Simulation summary

In experiments on ScCu2Ga (Fm-3m), the volume is 14.59 Å³/atom (diffraction). r²SCAN predicts that ScCu2Ga (P63/mmc) has a volume of 15.1 Å³ per atom.
r²SCAN gives ordered FeAs0.5P0.5 (Pmc21) (remark: metallic, and in good metals electrons carry most of the heat) a bulk over shear modulus of 1.09, a longitudinal sound speed of 6.11 km/s, a transverse sound speed of 3.92 km/s, a mean sound speed of 4.31 km/s, a Debye temperature of 551 K and a minimum lattice thermal conductivity of 1.4 W/(m K).
HSE06 gives Cs3Sc(AsO4)2 (P-3m1) a computed least direct gap of 6.04 eV and a computed band gap with spin-orbit coupling of 5.84 eV.
r²SCAN gives Cu4GeP10 (R3m) a distance to the next valence band of 0.08 eV.
r²SCAN gives ordered TiPtGe0.5Si0.5 (Pm) an energy of formation of -1.02 eV per atom.
r²SCAN predicts that RuPd (P4/nmm) has a colour CIELAB (L*) of 90, a colour CIELAB (a*) of 0.00, a colour CIELAB (b*) of 3 and a colour CIELAB (C*) of 3.
r2SCAN+rVV10 predicts that Sc2Te3 (P-1) has a bulk over shear modulus of 1.48, a longitudinal sound speed of 3.90 km/s, a transverse sound speed of 2.33 km/s, a mean sound speed of 2.57 km/s, a Debye temperature of 247 K and a minimum lattice thermal conductivity of 0.50 W/(m K).
r²SCAN gives Zr2MnB2 (P4/mbm) a states at the Fermi level of 0.70 per eV per atom.
r²SCAN predicts that Sc2Co2In (Cmmm) has an electrons per atom (filled shells, In 5p) of 2.5 and a band centre from the Fermi level (filled shells, In 5p) of -2.31 eV.
r²SCAN gives CaCu2In3 (P6/mmm) a colour CIELAB (L*) of 83, a colour CIELAB (a*) of 1, a colour CIELAB (b*) of 0.00 and a colour CIELAB (C*) of 1.
r²SCAN gives Ca2Ag6Sn (C2/m) a colour CIELAB (L*) of 87, a colour CIELAB (a*) of -1, a colour CIELAB (b*) of 5 and a colour CIELAB (C*) of 5.
r²SCAN gives K7(P6O18)(NO3)·H2O (P1) a bulk modulus of 28 GPa.
r²SCAN predicts that VNiRuGa (I-4m2) has a reflectance (450 nm) of 60 %, a reflectance (550 nm) of 62 %, a reflectance (633 nm) of 60 % and a reflectance (650 nm) of 59 %.
r²SCAN gives Hf3Co2Cu (Cmmm) a field gradient Vzz (Co) of -0.27 ×10²¹ V/m², a field gradient's asymmetry (Co) of 0.59, a quadrupole coupling size (Co) of 2.75 MHz, a highest NQR line (Co) of 0.567 MHz and a field gradient Vzz (Cu) of 0.04 ×10²¹ V/m².
r²SCAN gives Zr3Sn (Pmmn) a states at the Fermi level of 0.76 per eV per atom.
r²SCAN predicts that Mn3Pd12Pt (P4/mmm) has a states at the Fermi level of 0.87 per eV per atom.